DFT results

We ran HSE12s+SOC on ZnAl₃ in C2/m, no. 12 and found that its computed band gap is 0.00 eV.

When Lu3Zr in Pm-3m (on the lattice of Sc3Zr) is calculated with DFT-LDA, the computed band gap is 0.00 eV.

We ran DFT (r2SCAN) on MgCu2SnTe3Se in Cm and found that its computed band gap is 0.32 eV.

When SnS in P3m1, no. 156 (+0.75% biaxial strain in the (0001) plane) is calculated with hybrid DFT (HSE06), the computed band gap is 0.65 eV. Experimentally, unstrained SnS (orthorhombic, Pnma) has a band gap of 1.08 eV (single crystal, 300 K, indirect, optical absorption).

When RbBe₂F₅ in C2, no. 5 is calculated with hybrid DFT (HSE06), the computed band gap is 9.61 eV.

We ran DFT (PBEsol) on In₄AlAsP₄ in R3m, no. 160 and found that its computed band gap is 0.48 eV.

When CdSnAs₂ in P4̄m2, no. 115 (-1.2% biaxial strain in the (001) plane) is calculated with hybrid DFT (HSE06), the computed band gap is 0.00 eV. Measurements on unstrained CdSnAs2 (I-42d) find a band gap of 0.26 eV.

We ran DFT-LDA on HfPt₅ in Cmmm, no. 65 and found that its computed band gap is 0.00 eV.

We ran r2SCAN+rVV10 on RuIr₂Cu in P4/mmm, no. 123 and found that its computed band gap is 0.00 eV.

We ran hybrid DFT (HSE06) on Sc₂IrPd in Cmmm, no. 65 and found that its computed band gap is 0.00 eV.

We ran DFT (PBEsol) on CaC2-type BaO₂ (-3% uniaxial strain along [100], other dimensions held) and found that its computed band gap is 2.10 eV.

When ZnZrRh in P4/nmm, no. 129 is calculated with DFT (r2SCAN), the computed band gap is 0.00 eV.

We ran hybrid DFT (HSE06) on pyroxene-type BiGaO₃ (+1.2% uniaxial strain along [001]) and found that its computed band gap is 3.16 eV.

We ran DFT-LDA on KYO₂ in P6₃/mmc, no. 194 and found that its computed band gap is 4.05 eV.

When Li₂Hg₂PSb in R3m, no. 160 is calculated with hybrid DFT (HSE06), the computed band gap is 0.00 eV.

We ran hybrid DFT (HSE06) on MoO₂I₂ in C2/c, no. 15 (at 4 GPa) and found that its computed band gap is 0.00 eV.